Simulation summary

FeSi-type RuSi in P213, Y substituting for Ru, 1 in 16 by hybrid DFT (HSE06) → calculated widest gap near the Fermi level 0.307 eV, calculated gap between filled and empty levels 0.000 eV; vs measured: undoped RuSi (P213): band gap = 0.26 eV (electrical transport)
Ti9In3O2 in P-3m1, Zr_Ti (13-fold site), 1 in 18 by optB86b-vdW+U → density of states within about 0.4 eV of the Fermi level 0.890 states/eV per atom
RbTlS in P3m1, (11-20) slab, 6.4 Å film by r2SCAN+D3(BJ)-ATM → surface energy 0.3 J/m2
Ag2PdSnF8 in P-1 by DFT-PBEsol → lowest optical phonon at the zone centre (negative if imaginary) 43.77 cm⁻¹
CoAl3 in Cmcm, v_Al^0 (12-fold site), 24-atom cell by DFT-PBEsol → density of states within about 0.4 eV of the Fermi level 0.441 states/eV per atom, spin polarisation near the Fermi level -1.19 %, net spin moment of the cell 0.134 μB, largest spin moment on one atom 0.160 μB
BaW4O12 in Im-3m, Sn_W, 1 in 8 by DFT-PBEsol → density of states within about 0.4 eV of the Fermi level 0.090 states/eV per atom
ordered Hg0.5Zn0.5O in R-3m, (10-10) slab, 5.5 Å film by r2SCAN+D3(BJ) → electron affinity 5.0 eV
SrBi2O4 in R-3m by rev-vdW-DF2 → calculated band gap 2.5 eV
Pd2In in Pnma, (100) slab, 5.6 Å film by WC (remark: doubtful: it includes the strain energy of another functional's geometry) → surface energy 1.5 J/m2
LaNiO6At in P312 by r2SCAN+rVV10 → calculated widest gap near the Fermi level 0.680 eV, calculated gap between filled and empty levels 0.407 eV
Ca3SeC3 in P-6m2, (11-20) slab, 6.1 Å film by DFT (LDA) → ionization energy 3.4 eV
Hf2RuRh in Fm-3m by DFT (r2SCAN) → density of states within about 0.4 eV of the Fermi level 0.700 states/eV per atom
Co5NiGa6, slab cut parallel to the (010) plane, about 12 Å thick ({110} on the underlying cubic axes), with Rh for the outermost Co by mBEEF → density of states within about 0.2 eV of the Fermi level 0.397 states/eV per atom
Y3ScIn4 in P4/mmm, (110) slab, 10.3 Å film by AM05 (remark: doubtful: it includes the strain energy of another functional's geometry) → surface energy 1.1 J/m2
K4MgCdSn2 in P-6m2, (11-20) slab, 13.0 Å film by r2SCAN+rVV10 → electron affinity 2.9 eV
ScIrGa in Pnma, (100) surface, 9.5 Å film by HISS → work function 3.2 eV
Cu2SnSiF12 in P-1 by DFT (r2SCAN) → volume 12 Å³/atom
Nb2Pd3 in Fmmm by WC → density of states within about 0.4 eV of the Fermi level 0.753 states/eV per atom
Ca3TaN3 in Cmcm, (001) surface, 12.7 Å film by HISS → electron affinity 2.7 eV
Cu2SiSeTe2 in Cmc21 by WC (remark: doubtful: it includes the strain energy of another functional's geometry) → formation energy 0.0 eV/atom
Cr8Co in I4/mmm, (110) surface, 11.9 Å film by r2SCAN+rVV10 (remark: doubtful: it includes the strain energy of another functional's geometry) → surface energy 3.1 J/m2
Sc4ZrAg5 in P4/mmm, (101) slab, 9.9 Å film by hybrid DFT (HSE06) → calculated band gap 0.0 eV
CsRbCaCl4 in I4mm by GAM → mean electron effective mass 0.46 m_e
MoSiGe in Cmmm by optPBE-vdW → calculated band gap 0.0 eV
PuBr3-type NdBr3, free-standing 2D crystal, 1 layer by HSE06+D3(BJ) → ionization energy 7.6 eV
Ti2InN in P63/mmc, Mg substituting for In, 1 in 8 by DFT-PBEsol → density of states within about 0.4 eV of the Fermi level 0.516 states/eV per atom
Ti3CuAl2 in P2/m, Co substituting for Cu, 1 in 4 by DFT-PBEsol → substitution energy -0.2 eV
BaTiO3 in C2/c, (001) slab, 8.9 Å film by DFT (r2SCAN) → ionization energy 5.7 eV
Ir4Co2Ru3 in Immm by hybrid DFT (HSE06) → density of states within about 0.4 eV of the Fermi level 0.638 states/eV per atom
Sc3In2AlN6 in P2/m, Si substituting for In, 1 in 4 by hybrid DFT (HSE06) → calculated widest gap near the Fermi level 1.622 eV, calculated gap between filled and empty levels 0.000 eV
Zr2V3Ir in P63/mmc, (10-10) surface, 4.4 Å film by DFT (r2SCAN) → density of states within about 0.2 eV of the Fermi level 1.312 states/eV per atom
Mo3SeS3Te2 in Cm by r2SCAN+rVV10 → formation energy -0.7 eV/atom